- ilmenite-type magnesium titanate: HSE06 hybrid DFT calculated smallest direct gap 5.340 eV; vs measured: band gap 3.7 eV (298 K)
- B2 ruthenium monosilicide, -1.5% equibiaxial strain in (110): r2SCAN meta-GGA volume 12 Å³/atom
- AlGaIn₂O₆ [P6̄m2, No. 187]: PBE+D4 energy of formation -2.1 eV/atom
- iron trigallide (FeGa₃) [P4₂/mnm, No. 136], +3% equibiaxial strain in (001): DFT (PBE) strain normal to the (001) plane -3.036 %
- InGaP2 [R3m], on the lattice of InGaAs2: DFT (PBEsol) (remark: doubtful: the gap is so narrow that the bands may be crossed or inverted) calculated smallest direct gap 0.109 eV; vs measured: unstrained Ga0.5In0.5P (CuPt-ordered, R3m): band gap 1.85 eV (298 K, ordered alloy, smallest gap observed)
- Sn₂SeTe [R3̄m, No. 166]: SevenNet-0 (machine-learned potential) shear modulus (Hill average) 18.18 GPa, Young's modulus (Hill average) 46.92 GPa, elastic constant C11 60.02 GPa, elastic constant C12 17.98 GPa, elastic constant C13 32.35 GPa, elastic constant C33 50.90 GPa
- NiAg₂GeO₄ [Pmm2, No. 25], -2% equibiaxial strain in (001): PET-OMat-S (machine-learned potential) (remark: doubtful: it relaxed to a cell whose proportions differ from the given one's by over 8%) energy relative to the unstrained cell 6.850 meV/atom, mean in-plane stress, positive in tension -4.662 GPa
- WMoS₂Se₂ [P3m1, No. 156]: r2SCAN+rVV10 calculated band gap 0.7 eV; vs measured: WMoS2Se2 (alloy, P63/mmc): optical gap 1.74 eV (nanostructure, UV-Vis absorbance)
- body-centered cubic tantalum: r2SCAN meta-GGA lattice constant a 3.308 Å, density 16.60 g/cm³, mean distance to the nearest neighbour 2.865 Å; vs measured: a = 3.298 Å (bcc, 298 K, X-ray diffraction), density 16.69 g/cm³ (bcc, 293 K)
- LaGe [Pnma]: DFT (PBEsol) density of states within about 0.2 eV of the Fermi level 0.855 states/eV per atom
- Pb₉Co₂Gd [P6/mmm, No. 191]: PBE+U net moment 0.8 μB/atom
- RuCo2Si6 [P-3m1], at 20 GPa: PET-OMat-S (machine-learned potential) volume 12 Å³/atom
- ScPb2SbO6 [Imm2], -2.4% biaxial strain in the (100) plane, other dimensions held: DFT-LDA mean electron mass 0.31 m_e
- AgAsBr4 [C2/m]: PBE+D3 calculated smallest direct gap 1.113 eV
- Ni₃Fe₁₃ [P4/mmm, No. 123]: PET-OMat-S (machine-learned potential) energy of formation 0.0 eV/atom
- Nb₂PbSrO₆ [P4/mmm, No. 123]: MACE-MPA-0 (machine-learned potential) shear modulus (Hill average) 57.12 GPa, Young's modulus (Hill average) 154.3 GPa, elastic constant C11 306.2 GPa, elastic constant C12 109.0 GPa, elastic constant C13 110.4 GPa, elastic constant C33 280.5 GPa
- tetragonal LaOBiS₂, under uniaxial strain of +0.75% in the [110] direction: PBE+D3(BJ) mean electron mass 0.26 m_e
- Na₄H₃F [P4/mmm, No. 123], shear strain of +0.75% between the [110] and [001] directions: DFT (PBEsol) mean distance to the nearest neighbour 2.349 Å, shortest distance from H to its first shell of neighbours 2.350 Å, longest distance from H to its first shell of neighbours 2.407 Å
- Mo₅Ta [Cmmm, No. 65], +2% equibiaxial strain in (001): DFT (PBE) (remark: doubtful: the average over energy may be far from the value at the Fermi level itself, and can even change the other way) density of states within about 0.2 eV of the Fermi level 0.547 states/eV per atom
- In₂Ca₂O₅ [Pmm2, No. 25]: r2SCAN meta-GGA shear modulus (Hill average) 33.91 GPa, Young's modulus (Hill average) 91.04 GPa, energy relative to the Ima2 structure 72.81 meV/atom, Poisson's ratio (Hill average) 0.342, longitudinal speed of sound in a polycrystal 5.527 km/s
- TiV3O8 [C2/m], +0.75% shear strain between [100] and [010]: HSE03 largest spin moment on one atom 0.822 μB
- AuCuO₂ [P3̄m1, No. 164]: DFT (PBE) (remark: doubtful: it includes the strain energy of another functional's geometry) energy of formation 0.0 eV/atom
- Sc₄ZnMgO₈ [F4̄3m, No. 216]: DFT (PBE) mean electron mass 0.58 m_e
- Li2AgAlN2 [Pmn21]: DFT (PBE) lattice constant a 3.218 Å, lattice constant b 8.269 Å, lattice constant c 4.843 Å, density 4.555 g/cm³, mean distance to the nearest neighbour 1.995 Å, shortest distance from Ag to its first shell of neighbours 2.364 Å